| formula | symmetry | case | theory | volume [Å³ per atom] | experimental value |
|---|---|---|---|---|---|
| Cd2SSe | I41/amd | - | PBEsol | 21 | - |
| K2GaBiO4 | P2/m | - | r2SCAN | 15 | - |
| Sc2AlGaW2O12 | P-3 | - | PBEsol | 11 | - |
| Ca2Pd3Au | R-3m | - | LDA | 18 | - |
| In2Al2NSb3 | P3m1 | - | HSE06 | 27 | - |
| Ba2Cd | C2/m | - | PET-MAD-S 1.6 (machine-learned potential) | 46 | Ba2Cd (I4/mmm): volume 46.23 Å³/atom (diffraction) |
| In4LaY | F-43m | - | r²SCAN+SOC | 26 | - |
| In7As5Sb2 | I-4m2 | - | GFN1-xTB (tight binding) | 30 | - |
| Ba4SrTe5 | R-3m | - | PET-OMat-S (machine-learned potential) | 43 | - |
| BaAg2TiF8 | P2/m | (100) plane strained biaxially by -0.75% | PET-MAD-S 1.6 (machine-learned potential) | 16 | - |
| HfSn4S6Se4 | P3m1 | (0001) plane strained biaxially by -0.75% | PET-OMat-S+D3(BJ) (machine-learned potential) | 23 | - |
| BaSrMgSb2 | Cmc21 | - | MACE-MPA-0 (machine-learned potential) | 36 | - |